Simulation summary

Compound	Symmetry	Case	Theory	Volume per atom [Å^3/atom]	observed
MoSrSiO6	C2/m	-	r²SCAN	13.7	-
AlCu3O6	R3	-	r²SCAN	9.2	-
Sr3O6S	P-1	-	r²SCAN	14.7	-
lanthanum sesquitelluride	Pnma	NM calculation	r2SCAN+rVV10	34.2	-
ScCr2As2	P-3m1	-	r2SCAN+rVV10	17.3	-
Co4Fe3	R3	-	r²SCAN	11.2	-
blue vitriol (CuSO4·5H2O)	-	-	r2SCAN+rVV10	8.3	volume 8.72 Å³/atom (diffraction)
NbAl2O5	P2	-	r²SCAN	10.8	-